DFT results

| compound | space group | system | experiment | method | calculated minimum direct band gap [eV] |
|---|---|---|---|---|---|
| ordered W0.5Mo0.5STe | - | two-dimensional structure, strained +2% along both in-plane axes | - | SCAN | 1.135 |
| indium monosulfide | - | two-dimensional structure, fixed InSe cell | - | DFT-PBEsol | 1.360 |
| Mg3Zn3S5Se | P3m1 | -1.5% uniaxial strain along [11-20] | - | DFT (r2SCAN) | 2.342 |
| hexagonal lanthanum oxide | - | ε_biax = +3% in the (0001) plane | La2O3 (C-form, Ia-3): optical gap 5.6 eV (film, onset of strong absorption, UV absorption edge) | GW (G0W0@PBE) | 5.395 |
| Pb3ZrTi2O9 | Cmmm | - | - | PBE+U | 2.400 |
| ordered Ga0.5Al0.5Te | - | two-dimensional structure, strained +1.6% along both in-plane axes | - | PBE0@PBE | 3.391 |
| tetragonal ordered Hf0.5Zr0.5SiO4 | I-4m2, #119 | ε_biax = -3% in the (110) plane | - | DFT-PBEsol | 5.082 |
| orthorhombic NaGe3P3 | Pmc2_1, #26 | ε_biax = -1% in the (001) plane | - | HSE03 | 1.980 |
| Zr3TiO8 | Amm2 | - | - | HSEsol | 4.353 |
| wurtzite cadmium sulfide | P6_3mc, #186 | ε_biax = +1.5% in the (0001) plane | unstrained CdS (P63mc): band gap 2.5 eV (298 K) | PBE+D3(BJ) | 1.012 |
| CsCl-type rubidium iodide | - | ε_biax = -1% in the (001) plane | unstrained RbI (rocksalt, Fm-3m): band gap 6.1 eV | HSE06@PBE | 4.781 |
| 4H-silicon carbide | P6_3mc, #186 | uniaxial strain ε = -0.5% along [0001] | unstrained SiC (3C, F-43m): smallest direct gap 6.0 eV (298 K) | GW (G0W0@PBE) | 4.357 |
| tetragonal ordered Ga0.5In0.5N | P-4m2, #115 | P = 1.5 GPa | Ga0.5In0.5N (alloy, wurtzite, P63mc): band gap 1.75 eV (film, 295 K, optical absorption) | hybrid DFT (HSE06) | 1.408 |
| monoclinic indium metaphosphate | Cc, #9 | ε_biax = -1.5% in the (001) plane | - | rSCAN | 5.480 |
| gallium antimonide | - | - | band gap 0.73 eV (zincblende, 300 K) | PBE0 | 1.216 |
| rhombohedral IGZO | R3m, #160 | - | InGaZnO4 (R-3m): band gap 3.27 eV (powder, optical gap) | revTPSS | 1.077 |
| rhombohedral Al3V3N8 | R-3m, #166 | - | - | hybrid DFT (HSE06) | 1.307 |
| orthorhombic ordered Cd0.8Zn0.2S0.4Se0.6 | Imm2, #44 | - | - | AM05 | 0.905 |
| orthorhombic ordered Sn0.5Si0.25Ge0.25O2 | Cmmm, #65 | P = 8 GPa | - | revPBE | 1.985 |
| AlN | F-43m | - | AlN (F-43m): smallest direct gap 5.93 eV (film, spectroscopic ellipsometry) | GW (G0W0@LDA) | 5.615 |
| tetragonal PbCdF4 | P4/mmm, #123 | under uniaxial strain of +3% in the [110] direction, other dimensions fixed | - | HSE06@PBE | 5.004 |
| trigonal YScGaN3 | P3m1, #156 | -3.6% biaxial strain in (0001), no Poisson relaxation | - | hybrid DFT (HSE06) | 2.686 |
| trigonal ordered CuGa0.5Al0.5O2 | P-3m1, #164 | - | - | PBEsol0 | 4.584 |
| monoclinic Hf2P3I3 | Pm, #6 | ε_biax = +2% in the (001) plane | - | PBE+D3(BJ) | 0.395 |